First-principles data

brannerite-type ZnV2O6, neutral vacancy on the vanadium sublattice, V-rich / r2SCAN+U / formation enthalpy 10.6 eV
tetragonal Cs3LaI6 (No. 84) / HSE06 / calculated VBM–CBM gap 4.3 eV
tetragonal Cu2As (No. 129) / r2SCAN / ΔH_f 0.0 eV per atom
monoclinic BiSb7Te12 (No. 12), vacancy on the Bi sublattice / a hydrogen-like model (on r2SCAN+rVV10's band mass) (remark: a hydrogen-like estimate) / defect acceptor ionization energy E_A − E_V calculated with HSE06 0.00 eV / HSE06 ionization energy of the deepest defect level, measured from the nearer band edge 0.01 eV
α-CdCrO4, (112)-oriented surface, no spin / r2SCAN / γ_surf 0.5 J/m^2
trigonal Sr17MnCu18P18 (No. 156) / r2SCAN (remark: the magnetic order is undecided) / maximum atomic magnetic moment μ_max 4.25 Bohr magnetons / saturation magnetisation μ_0M_s 0.00 T / abs(P(E_F)) 0.00 % / min(E_non-FM) − E_FM -3 meV per magnetic atom
trigonal Ge2As2Se5 (No. 164) / HSE06 / calculated minimum direct band gap 0.70 eV / calculated E_g^SOC 0.64 eV
monoclinic Al15C8SbS8 (No. 5) / r2SCANh / atomic volume 16 Å³ per atom
AgIn2I3 (Pnma), (001) surface / r2SCAN / IP 4.8 eV
hexagonal HfMnGe (No. 189) / r2SCAN / maximum atomic magnetic moment μ_max 3.35 Bohr magnetons / saturation magnetisation μ_0M_s 0.66 T / abs(P(E_F)) 3 % / min(E_non-FM) − E_FM 84 meV per magnetic atom
HfNb3C4 (Pm-3m) / r2SCAN / ρ 9.10 g/cm3 / E_hull (compound itself excluded from the hull) 13 meV atom⁻¹ / cohesive energy of the solid 7.76 eV per atom / total density of states (TDOS) at E_F 0.31 per eV per atom
Pd12Cu6Ga (R-3), (21-31) surface / r2SCAN / E_vac − E_F 4.9 eV
orthorhombic GeTe (No. 62) / G₀W₀@r2SCAN / calculated E_g^QP (G₀W₀) 0.78 eV [measured: GeTe (R3m): optical gap 0.5 eV]
frankdicksonite (BaF2) / HSE06 / calculated VBM–CBM gap 8.7 eV [measured: band gap 10.59 eV]
hexagonal CaLa4Si3O13 (No. 173) / r2SCAN / electronic part of the relative permittivity at the r²SCAN level 3.54
triclinic CsSb2S4 (No. 2) / HSE06 / calculated minimum direct band gap 2.32 eV / calculated E_g^SOC 1.92 eV [measured: optical gap 2.05 eV (at an unstated temperature)]
hexagonal WMoC2 (No. 187), (10-12)-oriented surface / r2SCAN / γ_surf 3.8 J/m^2
orthorhombic Sr4Ti4O11 (No. 38) / r2SCAN (remark: the magnetic order is undecided) / net spin moment 0.1 Bohr magnetons per atom
hexagonal VB2, (10-11)-oriented surface / BEEF-vdW, on RPBE's structures / H adsorption energy (BEEF-vdW) -0.31 eV
rhombohedral Hg, (12-32)-oriented surface / r2SCAN+rVV10 / E_vac − E_F 4.4 eV [measured: Hg (solid, R-3m): work function 4.43 eV (polycrystal, 173 K)]
Sr2MoO4 (Cmce), (001) surface, on: cation / r2SCAN+U (remark: with the H2O and NH3 split) / adsorption energy difference (H2O minus NH3) at a metal or metalloid cation site -0.69 eV
LuPt2Cu3 (R3m), (10-11) surface / r2SCAN+rVV10 / γ_surf 1.9 J/m^2
hexagonal Ca2Rh12Ge7 (No. 174) / r2SCAN / net spin moment 0.0 Bohr magnetons per atom
rhombohedral Y3InO6 (No. 148) / PBE0 / calculated minimum direct band gap 6.12 eV / calculated E_g^SOC 5.94 eV / ρ 5.51 g/cm3 / E_hull (compound itself excluded from the hull) 8 meV atom⁻¹ [measured: Y1.5In0.5O3 (alloy, Ia-3): band gap 4.7 eV (film, UV-vis transmission)]
hexagonal CrMo7S16 (No. 187) / HSE06 / calculated VBM–CBM gap 0.8 eV
BiGeTe3 (P-31m) / vdW-DF-cx / ΔH_f -0.1 eV per atom
monoclinic Cu3PO4 (No. 12), no spin / r2SCANh / calculated minimum direct band gap 1.83 eV / ρ 5.28 g/cm3
triclinic K7Ca8Bi8MgCl48 (No. 1) / PBEsol / ρ 2.96 g/cm3 / E_hull (compound itself excluded from the hull) 33 meV atom⁻¹
trigonal Pt2Al3 (No. 164) / r2SCAN / modulus of elasticity in shear 86 GPa / elastic modulus 220 GPa
BeCdGe2P4 (I-4) / HSE06 / calculated minimum direct band gap 2.01 eV / calculated E_g^SOC 1.68 eV / ρ 4.08 g/cm3 / E_hull (compound itself excluded from the hull) 46 meV atom⁻¹
monoclinic Rh4GeAs3 (No. 6) / r2SCAN / K_0 176 GPa
chalcopyrite AgAlS2 / derived from HSE06, and from the study of doping limits (r2SCAN, against HSE06's band edges) / Fermi energy range ΔE_F between the two doping limits 2.07 eV